Simulation summary

| crystal | symmetry | system | functional | remark | result | observed |
|---|---|---|---|---|---|---|
| 8H-SiC | - | - | DD-PBE0 | - | calculated widest gap near the Fermi level 2.739 eV; calculated gap between filled and empty levels 2.739 eV | band gap = 2.86 eV (8H, indirect, exciton gap) |
| SrPt2CuSi2 | P-3m1 | (10-10) surface, 10.8 Å film | MACE-MPA-0 (machine-learned potential) | - | surface energy 1.3 J/m² | - |
| orthorhombic Hg₃BeTeS₃ | Amm2 | - | PBEsol | - | transverse speed of sound in a polycrystal 1.649 km/s; elastic Debye temperature 190.4 K | - |
| RhAl3 | P63/mmc | (0001) surface, 7.7 Å film | r2SCAN | - | density of states within about 0.2 eV of the Fermi level 0.560 states/eV per atom | - |
| tetragonal Ba₃SiO | I4/mcm | - | HSE06 | - | volume 31 Å³ per atom | - |
| tetragonal InRh₂Si | P4/mmm | Sn on the In site, 1 in 8 | PBEsol | - | density of states within about 0.4 eV of the Fermi level 0.364 states/eV per atom | - |
| tetragonal Al₂GaIn₂N₅ | I-4m2 | neutral Ga-on-Al antisite, 50-atom cell, from the pure elements | vdW-DF3-opt2 | doubtful: it includes the strain energy of another functional's geometry | defect formation energy 2.0 eV | - |
| Ni3Sn-type AlLa₃(0001) surface | P6₃/mmc | 13.4 Å film | HSE06 | doubtful | density of states within about 0.2 eV of the Fermi level 0.802 states/eV per atom | - |
| ZrPd5Zn4 | P4/mmm | (110) surface, 8.5 Å film | HSEsol | doubtful | density of states within about 0.2 eV of the Fermi level 0.390 states/eV per atom | - |
| trigonal Ca₂SF₂(11-20) surface | P-3m1 | 9.7 Å film | HISS | - | calculated band gap 4.3 eV | - |
| orthorhombic ordered Mg₀.₅Zn₀.₅Se(100) surface | Pna2₁ | 10.6 Å film | optB88-vdW | doubtful: it includes the strain energy of another functional's geometry | surface energy 0.5 J/m² | - |
| ZrTi2TaGe2 | P4mm | - | PBEsol | - | density of states within about 0.4 eV of the Fermi level 0.684 states/eV per atom | - |
| trigonal In₂Sc₃YN₆ | P-3m1 | neutral vacant N site (next to 3 In and 3 Y), 36-atom cell, from the pure elements | PET-OMat-S (machine-learned potential) | - | defect formation energy 2.3 eV | - |
| monoclinic Zr₆C₂N₃O | C2/m | - | HISS | - | calculated band gap 0.0 eV | - |
| trigonal Cu₂Pt₇ | P-31m | Ag on the Cu site, 1 in 6 | HSE06 | doubtful: it includes the strain energy of another functional's geometry | substitution energy 0.7 eV | - |
| orthorhombic ordered GeSe₀.₅Te₀.₅ | Pmc2₁ | freestanding sheet, 3 layers | HSE06 | doubtful: the cells may differ in a second way, such as a distortion that only some of them made, so their differences needn't come from the stated change | electron affinity 3.8 eV | - |
| BaHCl | P4/nmm | - | PBEsol | - | lattice constant a 4.341 Å; lattice constant c 7.067 Å; density 4.334 g/cm³; mean distance to the nearest neighbour 2.807 Å; mean distance from Ba to its 4 nearest neighbours 2.622 Å | a = 4.408, c = 7.202 Å (PbFCl type), density = 4.08 g/cm³ (PbClF type, 298 K) |
| hexagonal Cu₆Y₂Ca | P6/mmm | - | PET-MAD-S 1.6 (machine-learned potential) | - | elastic constant C44 28.62 GPa; Poisson's ratio (Hill average) 0.350; longitudinal speed of sound in a polycrystal 4.286 km/s; transverse speed of sound in a polycrystal 2.061 km/s; elastic Debye temperature 260.7 K | - |
| tetragonal CoCu₂Br₄(101) surface | I-42m | 4.9 Å film | r2SCAN | - | largest spin moment on one atom 2.482 μB | - |
| monoclinic Na₃HS₂O₈ | P2₁/c | P on the O site (site 2 of 8), 1 in 32 | HSE06 | doubtful | largest spin moment on one atom 0.128 μB | - |
| PtSnHfSe₆ | - | Pb on the Sn site in a sheet, 1 in 4 | r2SCAN+rVV10 | - | calculated widest gap near the Fermi level 0.641 eV; calculated gap between filled and empty levels 0.641 eV | - |
| YScSb | P4/nmm | (100) surface, 6.4 Å film | PBEsol | - | calculated band gap 0.0 eV | - |
| rhombohedral GdNaSe₂(11-20) surface | R-3m | 4.1 Å film | PBEsol+D3(BJ)+U+SOC | - | largest spin moment on one atom 6.857 μB; largest orbital moment on one atom, in size 0.002 μB | - |
| Ba2In2O5 | Pmm2 | - | HSE12s | - | calculated widest gap near the Fermi level 1.817 eV; calculated gap between filled and empty levels 1.817 eV | Ba2In2O5 (Ima2): optical gap = 2.94 eV (at an unstated temperature, by diffuse reflectance spectroscopy, on a polycrystal) |
| LaPtPdGa2 | P4/nmm | (100) surface, 6.5 Å film | HSE12s | - | work function 3.8 eV | - |
| Ti3Pd4 | R-3 | neutral Ti vacancy, 28-atom cell | r2SCAN+SOC | - | density of states within about 0.4 eV of the Fermi level 0.966 states/eV per atom | - |
| orthorhombic ordered Cd₀.₅Zn₀.₅S(010) surface | Pmc2₁ | 20.6 Å film | HISS | - | calculated band gap 3.2 eV | - |
| trigonal CoIr₂Sc₃(10-10) surface | P-3m1 | 3.9 Å film | PBEsol | - | surface energy 1.9 J/m² | - |
| TaRuCu3Pt | R3m | - | HSE06 | doubtful: it includes the strain energy of another functional's geometry | energy of formation 0.0 eV per atom | - |
| tetragonal CdRb₂Cl₂Br₂(001) surface | I4/mmm | 8.4 Å film | PBEsol | - | surface energy 0.1 J/m² | - |
| tetragonal Al₆Ni₂CoRu₃ | I4/mmm | neutral Ru-on-Al antisite (8-fold site), 24-atom cell | LDA | - | density of states within about 0.4 eV of the Fermi level 0.534 states/eV per atom; spin polarisation near the Fermi level -1.57 %; net spin moment of the cell 0.758 μB; largest spin moment on one atom 0.427 μB | - |
| AcAt3 | P63/m | - | r2SCAN | - | mean electron mass 0.76 electron masses | - |